According to r²SCAN, Cr (space group #223) has a volume of 11.3 Å³/atom. Measurements on Cr (Im-3m) find a volume of 11.99 Å³/atom (diffraction).
At the GGA-PBEsol level, InSn2TaO6 (space group Fm-3m) shows a volume of 13.6 Å³/atom.